DFT results

wurtzite-derived Mg₂SbN₃ by hybrid DFT (HSE06) -> lattice thermal conductivity along a at 300 K by the Boltzmann equation in HSE06 38.11 W/(m K), lattice thermal conductivity along b at 300 K by the Boltzmann equation in HSE06 38.92 W/(m K), lattice thermal conductivity along c at 300 K by the Boltzmann equation in HSE06 48.22 W/(m K), free path beyond which half of the heat is carried at 300 K by the Boltzmann equation in HSE06 296.9 nm, mean lattice thermal conductivity with one isotope of each element at 300 K by the Boltzmann equation in HSE06 43.22 W/(m K), share of the heat-carrying phonons' scattering that is by four-phonon collisions at 300 K by the Boltzmann equation in HSE06 2.2 %
Ca₄Sb₂O₉ in P-3c1, no. 165 by hybrid DFT (HSE06) -> lattice thermal conductivity along a at 300 K by the Boltzmann equation in HSE06 5.13 W/(m K), lattice thermal conductivity along b at 300 K by the Boltzmann equation in HSE06 5.13 W/(m K), lattice thermal conductivity along c at 300 K by the Boltzmann equation in HSE06 4.97 W/(m K), free path beyond which half of the heat is carried at 300 K by the Boltzmann equation in HSE06 37.9 nm, mean lattice thermal conductivity with one isotope of each element at 300 K by the Boltzmann equation in HSE06 5.15 W/(m K), share of the heat-carrying phonons' scattering that is by four-phonon collisions at 300 K by the Boltzmann equation in HSE06 4.1 %
MgZr(BO₃)₂ in R-3, no. 148 by hybrid DFT (HSE06) -> lattice thermal conductivity along a at 300 K by the Boltzmann equation in HSE06 9.57 W/(m K), lattice thermal conductivity along b at 300 K by the Boltzmann equation in HSE06 9.57 W/(m K), lattice thermal conductivity along c at 300 K by the Boltzmann equation in HSE06 7.02 W/(m K), free path beyond which half of the heat is carried at 300 K by the Boltzmann equation in HSE06 28.8 nm, mean lattice thermal conductivity with one isotope of each element at 300 K by the Boltzmann equation in HSE06 8.99 W/(m K), share of the heat-carrying phonons' scattering that is by four-phonon collisions at 300 K by the Boltzmann equation in HSE06 4.6 %
thortveitite (Sc2Si2O7) in C2/m by hybrid DFT (HSE06) -> lattice thermal conductivity along a at 300 K by the Boltzmann equation in HSE06 10.63 W/(m K), lattice thermal conductivity along b at 300 K by the Boltzmann equation in HSE06 10.06 W/(m K), lattice thermal conductivity along c at 300 K by the Boltzmann equation in HSE06 11.49 W/(m K), free path beyond which half of the heat is carried at 300 K by the Boltzmann equation in HSE06 54.9 nm, mean lattice thermal conductivity with one isotope of each element at 300 K by the Boltzmann equation in HSE06 10.76 W/(m K), share of the heat-carrying phonons' scattering that is by four-phonon collisions at 300 K by the Boltzmann equation in HSE06 11.5 % [measured: thermal conductivity = 9.3 W/(m K) (polycrystal, 295 K, steady-state thermoreflectance)]
Ca3TaN3 in Cmcm by hybrid DFT (HSE06) -> lattice thermal conductivity along a at 300 K by the Boltzmann equation in HSE06 4.57 W/(m K), lattice thermal conductivity along b at 300 K by the Boltzmann equation in HSE06 5.42 W/(m K), lattice thermal conductivity along c at 300 K by the Boltzmann equation in HSE06 6.36 W/(m K), free path beyond which half of the heat is carried at 300 K by the Boltzmann equation in HSE06 32.4 nm, mean lattice thermal conductivity with one isotope of each element at 300 K by the Boltzmann equation in HSE06 5.47 W/(m K), share of the heat-carrying phonons' scattering that is by four-phonon collisions at 300 K by the Boltzmann equation in HSE06 9.6 %
MgGeAs2 in I-42d by hybrid DFT (HSE06) -> lattice thermal conductivity along a at 300 K by the Boltzmann equation in HSE06 15.05 W/(m K), lattice thermal conductivity along b at 300 K by the Boltzmann equation in HSE06 15.05 W/(m K), lattice thermal conductivity along c at 300 K by the Boltzmann equation in HSE06 17.13 W/(m K), free path beyond which half of the heat is carried at 300 K by the Boltzmann equation in HSE06 177.8 nm, mean lattice thermal conductivity with one isotope of each element at 300 K by the Boltzmann equation in HSE06 16.11 W/(m K), share of the heat-carrying phonons' scattering that is by four-phonon collisions at 300 K by the Boltzmann equation in HSE06 9.8 %
AlSiP in R3m, no. 160 by hybrid DFT (HSE06) -> lattice thermal conductivity along a at 300 K by the Boltzmann equation in HSE06 89.19 W/(m K), lattice thermal conductivity along b at 300 K by the Boltzmann equation in HSE06 89.19 W/(m K), lattice thermal conductivity along c at 300 K by the Boltzmann equation in HSE06 68.71 W/(m K), free path beyond which half of the heat is carried at 300 K by the Boltzmann equation in HSE06 247.5 nm, mean lattice thermal conductivity with one isotope of each element at 300 K by the Boltzmann equation in HSE06 83.57 W/(m K), share of the heat-carrying phonons' scattering that is by four-phonon collisions at 300 K by the Boltzmann equation in HSE06 7.3 %
ZnAlON in Pmc2₁, no. 26 by hybrid DFT (HSE06) -> lattice thermal conductivity along a at 300 K by the Boltzmann equation in HSE06 30.04 W/(m K), lattice thermal conductivity along b at 300 K by the Boltzmann equation in HSE06 23.12 W/(m K), lattice thermal conductivity along c at 300 K by the Boltzmann equation in HSE06 26.74 W/(m K), free path beyond which half of the heat is carried at 300 K by the Boltzmann equation in HSE06 179.5 nm, mean lattice thermal conductivity with one isotope of each element at 300 K by the Boltzmann equation in HSE06 27.61 W/(m K), share of the heat-carrying phonons' scattering that is by four-phonon collisions at 300 K by the Boltzmann equation in HSE06 7.5 %
ordered Cd₀.₂₅Zn₀.₇₅Se in P-43m, no. 215 by hybrid DFT (HSE06) -> lattice thermal conductivity along a at 300 K by the Boltzmann equation in HSE06 8.83 W/(m K), lattice thermal conductivity along b at 300 K by the Boltzmann equation in HSE06 8.83 W/(m K), lattice thermal conductivity along c at 300 K by the Boltzmann equation in HSE06 8.83 W/(m K), free path beyond which half of the heat is carried at 300 K by the Boltzmann equation in HSE06 124.7 nm, mean lattice thermal conductivity with one isotope of each element at 300 K by the Boltzmann equation in HSE06 9.11 W/(m K), share of the heat-carrying phonons' scattering that is by four-phonon collisions at 300 K by the Boltzmann equation in HSE06 15.0 %
magnesium zinc sulfide MgZn₂S₃ in Cmc2₁, no. 36 by hybrid DFT (HSE06) -> lattice thermal conductivity along a at 300 K by the Boltzmann equation in HSE06 14.47 W/(m K), lattice thermal conductivity along b at 300 K by the Boltzmann equation in HSE06 15.37 W/(m K), lattice thermal conductivity along c at 300 K by the Boltzmann equation in HSE06 16.71 W/(m K), free path beyond which half of the heat is carried at 300 K by the Boltzmann equation in HSE06 284.4 nm, mean lattice thermal conductivity with one isotope of each element at 300 K by the Boltzmann equation in HSE06 15.97 W/(m K), share of the heat-carrying phonons' scattering that is by four-phonon collisions at 300 K by the Boltzmann equation in HSE06 9.4 %
strontium tin oxide Sr₂Sn₃O₈ in P6₃mc, no. 186 by hybrid DFT (HSE06) -> lattice thermal conductivity along a at 300 K by the Boltzmann equation in HSE06 5.95 W/(m K), lattice thermal conductivity along b at 300 K by the Boltzmann equation in HSE06 5.95 W/(m K), lattice thermal conductivity along c at 300 K by the Boltzmann equation in HSE06 4.32 W/(m K), free path beyond which half of the heat is carried at 300 K by the Boltzmann equation in HSE06 45.8 nm, mean lattice thermal conductivity with one isotope of each element at 300 K by the Boltzmann equation in HSE06 5.44 W/(m K), share of the heat-carrying phonons' scattering that is by four-phonon collisions at 300 K by the Boltzmann equation in HSE06 2.9 %
Na4Sn5O12 in P-1 by hybrid DFT (HSE06) -> lattice thermal conductivity along a at 300 K by the Boltzmann equation in HSE06 1.67 W/(m K), lattice thermal conductivity along b at 300 K by the Boltzmann equation in HSE06 1.46 W/(m K), lattice thermal conductivity along c at 300 K by the Boltzmann equation in HSE06 1.39 W/(m K), free path beyond which half of the heat is carried at 300 K by the Boltzmann equation in HSE06 18.0 nm, mean lattice thermal conductivity with one isotope of each element at 300 K by the Boltzmann equation in HSE06 1.57 W/(m K), share of the heat-carrying phonons' scattering that is by four-phonon collisions at 300 K by the Boltzmann equation in HSE06 14.9 %
double perovskite Sm₂CoMnO₆ by hybrid DFT (HSE06) (remark: without scattering by spins) -> lattice thermal conductivity along a at 300 K by the Boltzmann equation in HSE06 5.81 W/(m K), lattice thermal conductivity along b at 300 K by the Boltzmann equation in HSE06 5.27 W/(m K), lattice thermal conductivity along c at 300 K by the Boltzmann equation in HSE06 6.29 W/(m K), mean lattice thermal conductivity with one isotope of each element at 300 K by the Boltzmann equation in HSE06 6.05 W/(m K), lattice thermal conductivity in its best direction at 300 K by the Boltzmann equation in HSE06 6.94 W/(m K)
ZnSiAsP in I212121 by hybrid DFT (HSE06) -> lattice thermal conductivity along a at 300 K by the Boltzmann equation in HSE06 20.10 W/(m K), lattice thermal conductivity along b at 300 K by the Boltzmann equation in HSE06 19.93 W/(m K), lattice thermal conductivity along c at 300 K by the Boltzmann equation in HSE06 19.12 W/(m K), free path beyond which half of the heat is carried at 300 K by the Boltzmann equation in HSE06 336.3 nm, mean lattice thermal conductivity with one isotope of each element at 300 K by the Boltzmann equation in HSE06 20.38 W/(m K), share of the heat-carrying phonons' scattering that is by four-phonon collisions at 300 K by the Boltzmann equation in HSE06 7.0 %
ordered ZnSn₀.₅Si₀.₅N₂ in Pmn2₁, no. 31 by hybrid DFT (HSE06) -> lattice thermal conductivity along a at 300 K by the Boltzmann equation in HSE06 42.01 W/(m K), lattice thermal conductivity along b at 300 K by the Boltzmann equation in HSE06 34.57 W/(m K), lattice thermal conductivity along c at 300 K by the Boltzmann equation in HSE06 43.43 W/(m K), free path beyond which half of the heat is carried at 300 K by the Boltzmann equation in HSE06 399.3 nm, mean lattice thermal conductivity with one isotope of each element at 300 K by the Boltzmann equation in HSE06 43.41 W/(m K), share of the heat-carrying phonons' scattering that is by four-phonon collisions at 300 K by the Boltzmann equation in HSE06 3.4 %
lanthanum zinc arsenide LaZn₃As₃ in Pnma, no. 62 by hybrid DFT (HSE06) -> lattice thermal conductivity along a at 300 K by the Boltzmann equation in HSE06 1.18 W/(m K), lattice thermal conductivity along b at 300 K by the Boltzmann equation in HSE06 2.60 W/(m K), lattice thermal conductivity along c at 300 K by the Boltzmann equation in HSE06 1.48 W/(m K), free path beyond which half of the heat is carried at 300 K by the Boltzmann equation in HSE06 29.7 nm, mean lattice thermal conductivity with one isotope of each element at 300 K by the Boltzmann equation in HSE06 1.76 W/(m K), share of the heat-carrying phonons' scattering that is by four-phonon collisions at 300 K by the Boltzmann equation in HSE06 7.0 %
zinc manganese titanium oxide ZnMnTi₂O₆ in R3, no. 146 by hybrid DFT (HSE06) (remark: without scattering by spins) -> lattice thermal conductivity along a at 300 K by the Boltzmann equation in HSE06 5.65 W/(m K), lattice thermal conductivity along b at 300 K by the Boltzmann equation in HSE06 5.65 W/(m K), lattice thermal conductivity along c at 300 K by the Boltzmann equation in HSE06 4.42 W/(m K), mean lattice thermal conductivity with one isotope of each element at 300 K by the Boltzmann equation in HSE06 5.26 W/(m K), lattice thermal conductivity in its best direction at 300 K by the Boltzmann equation in HSE06 5.65 W/(m K)
Ca2Si5N8 in Cc by hybrid DFT (HSE06) -> lattice thermal conductivity along a at 300 K by the Boltzmann equation in HSE06 6.77 W/(m K), lattice thermal conductivity along b at 300 K by the Boltzmann equation in HSE06 4.40 W/(m K), lattice thermal conductivity along c at 300 K by the Boltzmann equation in HSE06 7.15 W/(m K), free path beyond which half of the heat is carried at 300 K by the Boltzmann equation in HSE06 63.2 nm, mean lattice thermal conductivity with one isotope of each element at 300 K by the Boltzmann equation in HSE06 6.10 W/(m K), share of the heat-carrying phonons' scattering that is by four-phonon collisions at 300 K by the Boltzmann equation in HSE06 9.8 %
CaTiV(PO₄)₃ in R3c, no. 161 by hybrid DFT (HSE06) (remark: without scattering by spins) -> lattice thermal conductivity along a at 300 K by the Boltzmann equation in HSE06 2.61 W/(m K), lattice thermal conductivity along b at 300 K by the Boltzmann equation in HSE06 2.73 W/(m K), lattice thermal conductivity along c at 300 K by the Boltzmann equation in HSE06 2.60 W/(m K), mean lattice thermal conductivity with one isotope of each element at 300 K by the Boltzmann equation in HSE06 2.64 W/(m K), lattice thermal conductivity in its best direction at 300 K by the Boltzmann equation in HSE06 2.73 W/(m K)
HgCdSeS in R3m by hybrid DFT (HSE06) -> lattice thermal conductivity along a at 300 K by the Boltzmann equation in HSE06 2.47 W/(m K), lattice thermal conductivity along b at 300 K by the Boltzmann equation in HSE06 2.47 W/(m K), lattice thermal conductivity along c at 300 K by the Boltzmann equation in HSE06 1.86 W/(m K), free path beyond which half of the heat is carried at 300 K by the Boltzmann equation in HSE06 21.7 nm, mean lattice thermal conductivity with one isotope of each element at 300 K by the Boltzmann equation in HSE06 2.29 W/(m K), share of the heat-carrying phonons' scattering that is by four-phonon collisions at 300 K by the Boltzmann equation in HSE06 37.9 %
β-MoSi₂ by hybrid DFT (HSE06) -> lattice thermal conductivity along a at 300 K by the Boltzmann equation in HSE06 16.30 W/(m K), lattice thermal conductivity along b at 300 K by the Boltzmann equation in HSE06 16.30 W/(m K), lattice thermal conductivity along c at 300 K by the Boltzmann equation in HSE06 25.43 W/(m K), free path beyond which half of the heat is carried at 300 K by the Boltzmann equation in HSE06 51.5 nm, mean lattice thermal conductivity with one isotope of each element at 300 K by the Boltzmann equation in HSE06 21.17 W/(m K), share of the heat-carrying phonons' scattering that is by four-phonon collisions at 300 K by the Boltzmann equation in HSE06 2.5 % [measured: MoSi2 (I4/mmm): thermal conductivity = 50.2 W/(m K) (298 K); MoSi2 (tetragonal, I4/mmm): thermal conductivity = 0.485 W/(cm K) (300 K)]
barium palladium oxide Ba₄PdO₆ in R-3c, no. 167 by hybrid DFT (HSE06) -> lattice thermal conductivity along a at 300 K by the Boltzmann equation in HSE06 2.48 W/(m K), lattice thermal conductivity along b at 300 K by the Boltzmann equation in HSE06 2.48 W/(m K), lattice thermal conductivity along c at 300 K by the Boltzmann equation in HSE06 3.08 W/(m K), free path beyond which half of the heat is carried at 300 K by the Boltzmann equation in HSE06 17.1 nm, mean lattice thermal conductivity with one isotope of each element at 300 K by the Boltzmann equation in HSE06 2.69 W/(m K), share of the heat-carrying phonons' scattering that is by four-phonon collisions at 300 K by the Boltzmann equation in HSE06 5.9 %
Ca2Ru3O8 in C2/m by hybrid DFT (HSE06) (remark: without scattering by spins, k-mesh untested) -> lattice thermal conductivity along a at 300 K by the Boltzmann equation in HSE06 8.08 W/(m K), lattice thermal conductivity along b at 300 K by the Boltzmann equation in HSE06 15.91 W/(m K), lattice thermal conductivity along c at 300 K by the Boltzmann equation in HSE06 11.19 W/(m K), mean lattice thermal conductivity with one isotope of each element at 300 K by the Boltzmann equation in HSE06 11.83 W/(m K), lattice thermal conductivity in its best direction at 300 K by the Boltzmann equation in HSE06 15.91 W/(m K)
copper scandium selenide CuScSe₂ in R3m, no. 160 by hybrid DFT (HSE06) -> lattice thermal conductivity along a at 300 K by the Boltzmann equation in HSE06 2.65 W/(m K), lattice thermal conductivity along b at 300 K by the Boltzmann equation in HSE06 2.65 W/(m K), lattice thermal conductivity along c at 300 K by the Boltzmann equation in HSE06 1.93 W/(m K), free path beyond which half of the heat is carried at 300 K by the Boltzmann equation in HSE06 39.7 nm, mean lattice thermal conductivity with one isotope of each element at 300 K by the Boltzmann equation in HSE06 2.41 W/(m K), share of the heat-carrying phonons' scattering that is by four-phonon collisions at 300 K by the Boltzmann equation in HSE06 12.2 %